Calculated properties

Dy12Ge5S28 (P1) | r²SCAN+rVV10 | formation energy: -1.8 eV per atom
tetragonal AgBSe2(110) slab (I-42d) | DFT (r2SCAN) | ionization energy: 5.6 eV
triclinic FeGa11Se30 (P1) | r²SCAN+rVV10 | bulk modulus: 21 GPa
monoclinic Li3TaO4 (P2/c) | DD-r²SCANH with spin-orbit coupling | excess of the least direct gap over the band gap by DD-r2SCANH: 0.10 eV
monoclinic CuMnTe4 (P2/m) | r²SCAN+rVV10 (remark: the magnetic order is undecided) | largest atomic moment: 3.91 μB | magnetisation: 0.28 T | size of the spin polarisation at Fermi level: 19 % | lead of parallel spins over the best other order: 0.0 meV per magnetic atom
triclinic PbCd7Zn8Se8S8 (P1) | DFT (r2SCAN) | formation energy: -0.8 eV per atom
tetragonal PrIrAl4Si2(001) slab (P4/mmm) | DFT (r2SCAN) | work function: 3.4 eV
rhombohedral ordered In1.5Al0.5O3 (R-3) | r²SCAN+rVV10 | density: 6.62 g/cm³ | energy above competing phases: 23 meV/atom | cohesive energy: 5.13 eV/atom
orthorhombic Ba3Al2Si2 (Immm) | r²SCAN+rVV10 | volume: 31 Å³ per atom; vs experiment: volume 29.86 Å³/atom (diffraction)
rhombohedral SrSiF6 (R-3m) | hybrid DFT (HSE06) | computed band gap: 10.2 eV
hexagonal Ni2Ta9S6 (P-62m) | DFT (r2SCAN) | formation energy: -0.8 eV per atom
tetragonal Zn3BeTe4(110) slab (I-42m), against: water | band alignment (HSE06, as a correction to r²SCAN+rVV10) | margin for making hydrogen at pH 7 by HSE06: 1.17 eV | margin for making oxygen at pH 7 by HSE06: 0.39 eV | limiting margin for splitting neutral water by HSE06 at the most stable face: 0.39 eV
orthorhombic PbYCuS3(001) slab (Pnma) | r²SCAN+rVV10 | semilocal electron affinity: 2.37 eV | semilocal ionisation energy: 4.21 eV
Sc2Te5O13 (P-1) | r²SCAN+D4 | magnetic moment: 0.0 μB per atom
tetragonal Ga2BiP (I-42d), substitutional Cr impurity at the Ga site (CrGa) | r²SCAN, against HSE06's band edges | defect's acceptor level, above the valence-band top: 0.44 eV | defect's deepest level, from the nearer band edge: 0.00 eV
Zn4Se3S (P-43m) | hybrid DFT (HSE06) | computed band gap: 2.6 eV
tetragonal MgCoO2 (P4/mmm) | r²SCAN+U+rVV10 | largest atomic moment: 2.57 μB | magnetisation: 0.00 T | lead of parallel spins over the best other order: -91 meV per magnetic atom
rhombohedral Cu2Cr3TaS8 (R-3m) | DFT (r2SCAN) | computed band gap: 0.1 eV
cubic MgSc2S4(210) slab (Fd-3m) | DFT (r2SCAN) | surface energy: 0.8 J/m²
triclinic Ba12FeRu3O28 (P1) | DFT (r2SCAN) | magnetic moment: 0.1 μB per atom
L12 CoNi3 | DFT (r2SCAN) | largest atomic moment: 2.08 μB | magnetisation: 1.14 T | size of the spin polarisation at Fermi level: 80 % | lead of parallel spins over the best other order: 70 meV per magnetic atom; vs experiment: CoNi3 (alloy, Fm-3m): saturation moment per atom 0.9625 μB (magnetic induction); CoNi3 (Fm-3m): ordered moment 1.9 μB (for Co, neutron diffraction)
ilmenite MgTiO3, no spin | r²SCAN+rVV10 | density: 3.93 g/cm³ | cohesive energy: 6.35 eV/atom; vs experiment: MgTiO3 (hexagonal, R-3): density 3.85 g/cm³ (298 K)
tetragonal Tl5Ag4Te4 (I4/m) | r²SCAN+rVV10 | volume: 28 Å³ per atom
tetragonal W3Te2 (I4/mmm) | optB86b-vdW | formation energy: 0.3 eV per atom